{"formula": "MnCo3Ga4", "sg": "P4/mmm", "xc": "DFT-PBEsol", "cell volume per atom [Å³ per atom]": 11.8}
{"formula": "TiVB2", "sg": "P21/m", "case": "4 + 4 superlattice", "xc": "DFT-PBEsol", "cell volume per atom [Å³ per atom]": 9.6}
{"formula": "Zr3Ta3AlIr", "sg": "R32", "case": "2 + 2 superlattice", "xc": "DFT-r2SCAN", "cell volume per atom [Å³ per atom]": 18.7}
{"formula": "HfPd3", "sg": "Pm-3m", "xc": "PET-OMat-S (machine-learned potential)", "cell volume per atom [Å³ per atom]": 16.1, "measured": "HfPd3 (P63/mmc): volume 15.57 Å³/atom (diffraction)"}
{"formula": "K6OSe2", "sg": "No. 164", "xc": "MACE-MPA-0 (machine-learned potential)", "cell volume per atom [Å³ per atom]": 29.4}
{"formula": "AgAsS", "sg": "No. 62", "xc": "SG4", "cell volume per atom [Å³ per atom]": 22.6}
{"formula": "Au3Mo", "sg": "No. 139", "xc": "DFT-r2SCAN", "remark": "doubtful", "cell volume per atom [Å³ per atom]": 17.7}
{"formula": "IrRu2Zr3", "sg": "No. 123", "xc": "HSE12s", "cell volume per atom [Å³ per atom]": 17.3}
{"formula": "CoIrNb2Ni8", "sg": "No. 115", "case": "1/1 SL", "xc": "DFT-PBEsol", "cell volume per atom [Å³ per atom]": 11.7}
{"formula": "TaW3", "sg": "No. 225", "xc": "DFT-PBEsol", "cell volume per atom [Å³ per atom]": 16.1}
{"formula": "MgP2Pb", "sg": "No. 122", "xc": "DFT-PBEsol", "cell volume per atom [Å³ per atom]": 26.2}
{"formula": "BaPRb", "sg": "No. 216", "xc": "vdW-DF-cx", "cell volume per atom [Å³ per atom]": 37.9}
{"formula": "AlAu2BaGa", "sg": "No. 11", "case": "2/2 SL", "xc": "DFT-PBEsol", "cell volume per atom [Å³ per atom]": 22.1}
{"formula": "GeTiY", "sg": "No. 129", "xc": "DFT-r2SCAN", "cell volume per atom [Å³ per atom]": 21.0, "measured": "volume 20.85 Å³/atom (diffraction)"}
{"formula": "Zr2FeZn", "sg": "P4/mmm", "xc": "SevenNet-l3i5 (machine-learned potential)", "remark": "doubtful: it relaxed to a cell whose proportions differ from the given one's by over 8%", "cell volume per atom [Å³ per atom]": 17.5}
{"formula": "AlB4Mg", "sg": "No. 191", "case": "2/2 SL", "xc": "DFT-HSE06", "cell volume per atom [Å³ per atom]": 8.9}